Calculated properties

At the PET-OMat-S (machine-learned potential) level, CdMgS4Zn2 (Amm2) (remark: without LO-TO splitting) shows a highest phonon wavenumber at q = 0 (without LO–TO splitting) of 331 1/cm.
According to PET-OMat-S (machine-learned potential), C2MoSi (P-4m2) (remark: without LO-TO splitting) has a highest phonon wavenumber at q = 0 (without LO–TO splitting) of 684 1/cm.
According to MACE-MPA-0 (machine-learned potential), MoGeNi (I4mm) (remark: without LO-TO splitting) has a highest phonon wavenumber at q = 0 (without LO–TO splitting) of 178 1/cm.
According to PET-MAD-S 1.6 (machine-learned potential), Ta3V3GaGe (R3) (remark: without LO-TO splitting) has a highest phonon wavenumber at q = 0 (without LO–TO splitting) of 293 1/cm.
At the RPBE level, AsIn2Sb (P3m1) (remark: without LO-TO splitting) shows a highest phonon wavenumber at q = 0 (without LO–TO splitting) of 197 1/cm.
At the DFT (PBEsol) level, AlCu2GaO4 (P-3m1) (remark: without LO-TO splitting) shows a highest phonon wavenumber at q = 0 (without LO–TO splitting) of 775 1/cm.
At the PBE+D3(BJ) level, AsBrCd2 (R3m) (remark: without LO-TO splitting) shows a highest phonon wavenumber at q = 0 (without LO–TO splitting) of 208 1/cm.
At the EAM (force field) level, L10 NiFe (P4/mmm) (+0.75% uniaxial strain along [001]) (remark: without LO-TO splitting) shows a highest phonon wavenumber at q = 0 (without LO–TO splitting) of 503 1/cm.
According to SevenNet-l3i5 (machine-learned potential), Al5As2Sb3 (I-4m2) (+1.5% biaxial strain parallel to (001)) (remark: without LO-TO splitting) has a highest phonon wavenumber at q = 0 (without LO–TO splitting) of 322 1/cm.
At the DFT (PBEsol) level, Cd4SSeTe2 (Pm) (-3% biaxial strain parallel to (001)) (remark: without LO-TO splitting) shows a highest phonon wavenumber at q = 0 (without LO–TO splitting) of 269 1/cm.
According to DFT (PBEsol), LuAP (R-3c) (remark: without LO-TO splitting) has a highest phonon wavenumber at q = 0 (without LO–TO splitting) of 762 1/cm.
According to MACE-MPA-0 (machine-learned potential), AlLu2O6Sc (P4/mmm) (remark: without LO-TO splitting) has a highest phonon wavenumber at q = 0 (without LO–TO splitting) of 857 1/cm.
Measurements on unstrained HfS2 (P-3m1) find a highest zone-centre phonon of 336 cm⁻¹ (single crystal, Raman scattering). According to PBE+D3(BJ), 1T-hafnium disulfide (P-3m1) (+2.25% shear, axes [1-100] and [11-20]) (remark: without LO-TO splitting) has a highest phonon wavenumber at q = 0 (without LO–TO splitting) of 333 1/cm.
At the SevenNet-0 (machine-learned potential) level, magnesium hafnate (C2/m) (remark: without LO-TO splitting) shows a highest phonon wavenumber at q = 0 (without LO–TO splitting) of 772 1/cm.
According to PET-MAD-S 1.6 (machine-learned potential), CdPd2Pt (C2/m) (remark: without LO-TO splitting) has a highest phonon wavenumber at q = 0 (without LO–TO splitting) of 206 1/cm.
According to SevenNet-l3i5 (machine-learned potential), Nb3S8Ta (P2/m) (remark: without LO-TO splitting) has a highest phonon wavenumber at q = 0 (without LO–TO splitting) of 416 1/cm.
At the DFT (r2SCAN) level, Pb6SSe3Te2 (P3m1) (remark: without LO-TO splitting) shows a highest phonon wavenumber at q = 0 (without LO–TO splitting) of 199 1/cm.
According to PET-MAD-S 1.6 (machine-learned potential), HgZnSSe (P3m1) (+1.6% biaxial strain in the (0001) plane, other dimensions held) (remark: without LO-TO splitting) has a highest phonon wavenumber at q = 0 (without LO–TO splitting) of 295 1/cm.
According to DFT (LDA), cubic trivanadium silicide (remark: without LO-TO splitting) has a highest phonon wavenumber at q = 0 (without LO–TO splitting) of 364 1/cm.
At the DFT (PBEsol) level, Hg2SSe (P-4m2) (remark: without LO-TO splitting) shows a highest phonon wavenumber at q = 0 (without LO–TO splitting) of 227 1/cm.
According to PET-MAD-S 1.6 (machine-learned potential), Na2Li3F5 (I4/mmm) (remark: without LO-TO splitting) has a highest phonon wavenumber at q = 0 (without LO–TO splitting) of 595 1/cm.
According to PBE+D3, Cs2CuI6In (Fm-3m) (remark: without LO-TO splitting) has a highest phonon wavenumber at q = 0 (without LO–TO splitting) of 120 1/cm.
According to PET-OMat-S (machine-learned potential), Hf2InKSe6 (Amm2) (remark: without LO-TO splitting) has a highest phonon wavenumber at q = 0 (without LO–TO splitting) of 251 1/cm.
At the PET-MAD-S 1.6 (machine-learned potential) level, HfTa2Nb4N7 (Cm) (remark: without LO-TO splitting) shows a highest phonon wavenumber at q = 0 (without LO–TO splitting) of 620 1/cm.